compound & space group & system & theory & remark & result & experiment \\
\hline
ordered Sn$_{0.75}$Ge$_{0.25}$ & P$\bar{4}$m2, no. 115 & - & GFN1-xTB (tight binding) & - & average volume per atom 31 Å^3/atom & - \\
PdAu & - & slab cut parallel to the (11$\bar{2}$0) plane, ~8 Å slab cut parallel to {110} of the cubic parent structure, with Ag occupying the outermost Pd sites & DFT-PBEsol & - & theoretical band-gap energy 0.0 eV & - \\
Nb$_{2}$O$_{5}$ & Pmmn, no. 59 & (0 1 0) face, 6.4 Å thick film & DFT (r2SCAN) & - & ionization potential (IP) 6.1 eV & Nb2O5 (phase not stated): ionisation energy = 7.79 eV \\
CdCl2 & R-3m & - & HSE06@PBE & - & theoretical band-gap energy 4.8 eV & band gap = 6.4 eV (single crystal, near-normal-incidence reflectance) \\
AgAl$_{3}$ & - & slab cut parallel to the (11$\bar{2}$0) plane, around 10 Å in thickness & RPBE & - & electronic DOS in a window of about ±0.2 eV centered on the Fermi energy 0.432 states/eV per atom & - \\
WC-type MoN & P$\bar{6}$m2, no. 187 & (11$\bar{2}$0) face, 10.0 Å thick film & DFT-PBE & - & density of states at the Fermi level 0.468 states/eV per atom & - \\
beta-NaBH$_{4}$ & P4$_{2}$/nmc, no. 137 & (0 0 1) face, 8.7 Å thick film & PBEsol+D3(BJ) & - & ionization potential (IP) 6.6 eV & - \\
GeTiO$_{4}$ & Pmmm, no. 47 & - & AM05 & - & average volume per atom 10 Å^3/atom & - \\
CaBr$_{2}$ & - & neutral Br vacancy defect in a sheet, 36 atoms per supercell & DFT (r2SCAN) & doubtful & ionization potential (IP) 4.3 eV & - \\
chalcopyrite CuGaSe$_{2}$ & - & (1 1 0) face, 4.0 Å thick film & PBE+D3(BJ) & doubtful: it includes the strain energy of another functional's geometry & surface energy 0.5 J/m2 & - \\
Ni2AuAlSb2 & R3m & - & DFT-PBEsol & - & average volume per atom 18 Å^3/atom & - \\
ZrCuSiAs & P4/nmm, no. 129 & Ta at the Zr position, sublattice concentration 1/8 & DFT-PBE & - & electronic DOS in a window of about ±0.4 eV centered on the Fermi energy 0.239 states/eV per atom & - \\
HfPtSi & F$\bar{4}$3m, no. 216 & (1 1 0) face, 6.5 Å thick film & PW91 & - & work function φ 3.8 eV & - \\
SnGeSi & C2/m & (001) surface, 10.6 Å film, hydrogen-capped & PET-OMat-S (machine-learned potential) & - & surface energy γ relative to the bulk crystal and gas-phase H$_{2}$ 0.481 J/m2 & - \\
2H-AgCoO2 & P63/mmc & (11-20) surface, 4.3 Å film & DFT (r2SCAN) & doubtful: it includes the strain energy of another functional's geometry & surface energy 1.8 J/m2 & - \\
zinc-blende AlP & F$\bar{4}$3m, no. 216 & (1 1 0) face, 3.9 Å thick film & DFT-PBE & - & theoretical lowest direct bandgap 2.437 eV & bulk AlP (F-43m): smallest direct gap = 3.62 eV (experimental value from Madelung's handbook) \\
Sc6InGaAl4N12 & P-1 & - & DFT-PBEsol & - & average volume per atom 10 Å^3/atom & - \\
NiGe & - & slab cut parallel to the (100) plane, roughly 8 Å in thickness, outermost Ge sites occupied by Si & DFT (LDA) & doubtful & electronic DOS in a window of about ±0.2 eV centered on the Fermi energy 0.582 states/eV per atom & - \\
Sn2SiGe & Imm2 & - & DFT (r2SCAN) & doubtful: it includes the strain energy of another functional's geometry & mixing enthalpy with respect to Imm2 SnGe and Imm2 SnSi 2.121 meV/atom & - \\
InGaSe2 & P-3m1 & sheet, 3 layers & HSE06@PBE & doubtful & electron affinity 4.4 eV & - \\
La$_{2}$O$_{3}$ & P6/mmm, no. 191 & F at the O position, sublattice concentration 1/18 & DFT-PBE & - & lattice parameter along the a axis 6.379 Å; c 3.286 Å; doped-site bond distance d$_{avg}$, averaged over the 4 nearest neighbours 2.576 Å; change in average atomic volume 0.258 % & - \\
PbSnTe$_{2}$ & P$\bar{1}$, no. 2 & neutral Sn-on-Pb antisite, 32 atoms per supercell & hybrid DFT (HSE06) & - & theoretical maximum gap around the Fermi energy 0.760 eV; theoretical E$_{gap}$ (HOMO-LUMO) 0.760 eV & - \\
ZnSeO$_{4}$ & P2/c, no. 13 & (0 0 1) face, 9.6 Å thick film & HSE06@PBE & doubtful: the cells may differ in a second way, such as a distortion that only some of them made, so their differences needn't come from the stated change & theoretical lowest direct bandgap 4.812 eV & - \\
MgGeSSe & R3m, no. 160 & neutral S vacancy defect, 28-atom simulation cell, with respect to the elemental phases & PET-OMat-S (machine-learned potential) & - & defect formation enthalpy ΔH$_{f}$ 2.7 eV & - \\